DFT results

γ-InSe (R3m), at 2 GPa
functional: r2SCAN+D3(BJ)
volume strain εV: -5.956 %

Na2YScSeS3 (Pm)
functional: r2SCAN
directional harmonic mean hole mass ⟨1/mh*⟩⁻¹: 0.537 m0
highest zone-center phonon frequency of the computed cell: 299.8 1/cm
mixing energy relative to Na2YScSe4 and Na2YScS4 in the P2/m structure: 2.193 meV atom⁻¹

LiCaZnF6 (P312)
functional: r2SCAN
atomic volume: 12.2 A^3/atom

wurtzite MgSe (P63mc), +2.4% biaxial strain in the (11-20) plane
functional: PBEsol
frequency of the lowest Γ-point optical mode (negative values denote imaginary frequencies): 53.53 1/cm
κl,avg (300 K): 17.85 W m⁻¹ K⁻¹
κL (⊥ c, 300 K): 17.14 W m⁻¹ K⁻¹
phonon thermal conductivity along the c-axis at 300 K: 19.27 W m⁻¹ K⁻¹
average κL at 300 K (isotopically pure): 19.23 W m⁻¹ K⁻¹

NaIn2I3 (Immm)
functional: PBEsol
heat of formation: -0.82 eV/atom

rutile VO2 (P4_2/mnm), P = 2.5 GPa
functional: PBEsol
magnetic moment: 0.33 μ_B/atom

NbNi (P4/mmm), cell parameters taken from VNi
functional: PBEsol
remark: without LO-TO splitting
highest phonon wavenumber at q = 0 (without LO–TO splitting): 347 1/cm

Sr2BrClI2 (Cm)
functional: rVV10
highest zone-center phonon frequency of the computed cell: 174.9 1/cm

ordered ZnTe0.25Se0.75 (P-43m)
functional: PBEsol
directional harmonic mean hole mass ⟨1/mh*⟩⁻¹: 0.198 m0
VRH shear modulus G: 27.30 GPa
Young's modulus (Voigt–Reuss–Hill average): 71.21 GPa
highest zone-center phonon frequency of the computed cell: 204.1 1/cm
mixing energy relative to ZnTe and ZnSe in the F-43m structure: 18.03 meV atom⁻¹
Hill-averaged Poisson ratio: 0.304

CuAlBr4 (I-4), cell parameters taken from CuAlCl4
functional: PBEsol0
frequency of the lowest Γ-point optical mode (negative values denote imaginary frequencies): 58.96 1/cm

Pb4Cd2Se5Te (P-3m1), +0.75% biaxial strain in the (0001) plane
functional: PET-MAD-S 1.6 (machine-learned potential)
energy relative to the unstrained structure: 0.664 meV atom⁻¹
⟨σ∥⟩ (tension positive): 0.511 GPa

BiSb3S6 (Cm)
functional: PET-OMAD-S+D3(BJ) (machine-learned potential)
frequency of the lowest Γ-point optical mode (negative values denote imaginary frequencies): 51.78 1/cm

BaCo2C2 (I4/mmm)
functional: MS1
atomic volume: 13.2 A^3/atom

ordered Mg0.5Zn0.5O (P4/mmm), under uniaxial strain of -3% in the [110] direction
functional: LDA
energy relative to the unstrained structure: 6.348 meV atom⁻¹
uniaxial stress (tension positive): -7.697 GPa

CuGePSe (R3m), cell parameters taken from CuGePS
functional: r2SCAN
frequency of the lowest Γ-point optical mode (negative values denote imaginary frequencies): 52.51 1/cm

PtZn2Ga (P6_3/mmc)
functional: BEEF-vdW
atomic volume: 16.5 A^3/atom

W3N (P6_322), cell parameters taken from Ti3N
functional: HSE06
calculated energy band gap: 0.00 eV

BaTiN2 (P4/nmm)
functional: r2SCAN
remark: doubtful
effective mass of electrons: 0.31 m0

Ag4Al3 (Immm), (001) biaxial strain, ε = -2%
functional: PET-MAD-S 1.6 (machine-learned potential)
energy relative to the unstrained structure: 4.395 meV atom⁻¹
⟨σ∥⟩ (tension positive): -2.133 GPa

Fe2CoGe (P4/mmm), (100) biaxial strain, ε = +1%
functional: LDA (VWN)
calculated energy band gap: 0.00 eV

C11b Cr2Al (I4/mmm), +2% uniaxial deformation along [100], cell otherwise fixed
functional: PET-OMat-S (machine-learned potential)
frequency of the lowest Γ-point optical mode (negative values denote imaginary frequencies): 217.3 1/cm

Cs2Rb2BeAsP (R3m), (0001) biaxial strain, ε = +1.5%
functional: r2SCAN
atomic volume: 40.9 A^3/atom

Sc2AsPO6 (R3m)
functional: HSE06+BSE
binding energy Eb of the lowest-energy direct exciton: 0.987 eV
lowest bright exciton energy: 4.051 eV
index of refraction at 589 nm (excitons included): 2.059

MnGa4 (Im-3m), P = 2 GPa
functional: MACE-MPA-0 (machine-learned potential)
highest zone-center phonon frequency of the computed cell: 267.4 1/cm

K2Tl3InBr6 (C2), +1.5% biaxial strain in the (001) plane
functional: PBEsol
frequency of the lowest Γ-point optical mode (negative values denote imaginary frequencies): 24.77 1/cm
mean high-frequency relative permittivity: 4.398
polarization-averaged long-wavelength refractive index: 2.097

BeHgCdS3 (Imm2)
functional: HSE06
effective mass of electrons: 0.19 m0

Sc6AlN7 (Immm)
functional: HSE12s
calculated energy band gap: 1.30 eV

Tl2Ti2O7 (C2/m)
functional: r2SCAN
mean high-frequency relative permittivity: 4.918
polarization-averaged long-wavelength refractive index: 2.218

TaO (P4/nmm)
functional: PBEsol
atomic volume: 11.3 A^3/atom
measured: TaO (Fm-3m): volume 10.50 Å³/atom (diffraction)

InGa2AlP4 (C2/m)
functional: LDA
heat of formation: -0.07 eV/atom

NaLiAl2O4 (R-3m), m/n superlattice, m = 1, n = 1
functional: r2SCAN+D4
heat of formation: -2.98 eV/atom

Ba4AuZn (P4/mmm)
functional: HSE06
density of states within about 0.2 eV of the Fermi energy: 0.930 states/eV per atom
VRH shear modulus G: 9.80 GPa
Young's modulus (Voigt–Reuss–Hill average): 24.34 GPa
second-order elastic constant C11: 36.90 GPa
second-order elastic constant C12: 7.84 GPa
second-order elastic constant C13: 6.81 GPa